DFT results

DFT-PBEsol predicts that WAg<sub>2</sub>O<sub>4</sub> [No. 34] has an atomic volume of 13 Å^3/atom.
r2SCAN+D4 predicts that K2Au2SnS4 [P-1] has an atomic volume of 27 Å^3/atom. Experiment gives it a volume of 26.85 Å³/atom (diffraction).
BLYP predicts that PtTe [R-3m] has an atomic volume of 27 Å^3/atom. In experiments on it, the volume is 22.65 Å³/atom (diffraction).
rVV10 predicts that In<sub>6</sub>S<sub>7</sub> [No. 11] has an atomic volume of 24 Å^3/atom. In experiments on In6S7 (P21/m), the volume is 22.86 Å³/atom (diffraction).
r2SCAN+D3 gives hexagonal NiS (remark: D3 may have made this false) an atomic volume of 14 Å^3/atom. When it is measured, the volume is 13.60 Å³/atom (diffraction).
HSEsol predicts that RbSb [P212121] has an atomic volume of 42 Å^3/atom. Experimentally, it has a volume of 42.17 Å³/atom (diffraction).
r2SCAN+D4 gives cubic Laves phase Pt<sub>2</sub>Tm an atomic volume of 18 Å^3/atom. In the lab, Pt2Tm (Fd-3m) shows a volume of 17.97 Å³/atom (diffraction).
r2SCANh gives Pd<sub>3</sub>P<sub>2</sub>S<sub>8</sub> [No. 164] an atomic volume of 24 Å^3/atom. Experiment gives it a volume of 22.54 Å³/atom (diffraction).
SCAN predicts that BaNaP<sub>3</sub>O<sub>9</sub> [No. 19] has an atomic volume of 14 Å^3/atom. Experiment gives it a volume of 14.02 Å³/atom (diffraction).
vdW-DF3-opt2 predicts that antifluorite Rb<sub>2</sub>O [No. 225] has an atomic volume of 25 Å^3/atom. Experimentally, it has a volume of 25.52 Å³/atom (diffraction).
HSE06+D3 predicts that CoB [No. 62] has an atomic volume of 7 Å^3/atom. Experimentally, it has a volume of 7.86 Å³/atom (diffraction).
vdW-DF2 predicts that δ-Er<sub>2</sub>S<sub>3</sub> [No. 11] has an atomic volume of 25 Å^3/atom. In the lab, Er2S3 (P21/m) shows a volume of 22.95 Å³/atom (diffraction).
revTPSS gives chalcopyrite AlCuSe<sub>2</sub> an atomic volume of 22 Å^3/atom. In the lab, AlCuSe2 (I-42d) shows a volume of 21.54 Å³/atom (diffraction).
HSEsol gives Au<sub>2</sub>Ho [No. 139] an atomic volume of 20 Å^3/atom. In experiments on Au2Ho (I4/mmm), the volume is 20.15 Å³/atom (diffraction).
r2SCAN+rVV10 gives MoAg<sub>2</sub>O<sub>4</sub> [No. 227] an atomic volume of 14 Å^3/atom. When it is measured, the volume is 14.45 Å³/atom (298 K, diffraction).
revPBE+D3 gives W<sub>2</sub>Na<sub>2</sub>O<sub>7</sub> [No. 64] (remark: D3 may have made this false) an atomic volume of 15 Å^3/atom. In experiments on it, the volume is 14.36 Å³/atom (diffraction).
DFT-HSE06 gives In<sub>2</sub>BaO<sub>4</sub> [No. 14] an atomic volume of 15 Å^3/atom. As measured, In2BaO4 (P21/c) has a volume of 14.68 Å³/atom (diffraction).
DFT-r2SCAN gives Rb<sub>2</sub>TeI<sub>6</sub> [No. 225] an atomic volume of 45 Å^3/atom.
r2SCANh gives ZrCuRbSe<sub>3</sub> [No. 63] an atomic volume of 26 Å^3/atom.
RPBE gives Pb<sub>2</sub>RbBr<sub>5</sub> [No. 140] an atomic volume of 40 Å^3/atom. In the lab, it shows a volume of 32.05 Å³/atom (diffraction).
rVV10 predicts that zinc-blende CuCl [F-43m] has an atomic volume of 20 Å^3/atom. When it is measured, the volume is 19.90 Å³/atom (diffraction).
vdW-DF2 predicts that FeSi-type CoSi has an atomic volume of 12 Å^3/atom.
DFT-r2SCAN gives Ti<sub>4</sub>AlN<sub>3</sub> MAX phase an atomic volume of 11 Å^3/atom. In experiments on it, the volume is 11.33 Å³/atom (diffraction).
r2SCAN+rVV10 gives FeB-type TiSi an atomic volume of 15 Å^3/atom.
DFT-PBEsol predicts that Ir<sub>3</sub>La [No. 166] has an atomic volume of 18 Å^3/atom.
r2SCAN+rVV10 gives chalcopyrite ZnSiP2 [I-42d] an atomic volume of 19 Å^3/atom.
PET-MAD (a learned potential that was trained on r2SCAN), at its own relaxed structure and not DFT's gives covellite CuS [No. 194] an atomic volume of 17 Å^3/atom. Experimentally, it has a volume of 16.82 Å³/atom (55 K, diffraction).
r2SCAN0 gives Ag2GeS3 [Cmc21] an atomic volume of 22 Å^3/atom. In the lab, Ag2GeS3 (Cmc21) shows a volume of 22.06 Å³/atom (diffraction).
DFT (LDA) gives ReB<sub>4</sub> [No. 194] an atomic volume of 8 Å^3/atom.
r2SCAN0 gives phenacite-type MoLi<sub>2</sub>O<sub>4</sub> an atomic volume of 13 Å^3/atom. When it is measured, the volume is 13.49 Å³/atom (150 K, diffraction).
DFT-r2SCAN predicts that full-Heusler SnMnPd<sub>2</sub> has an atomic volume of 16 Å^3/atom. When SnMnPd2 (Fm-3m) is measured, the volume is 16.25 Å³/atom (diffraction).
DFT-HSE06 gives blythite (Mn<sub>5</sub>Si<sub>3</sub>O<sub>12</sub>) an atomic volume of 10 Å^3/atom. Experimentally, it has a volume of 10.40 Å³/atom (diffraction).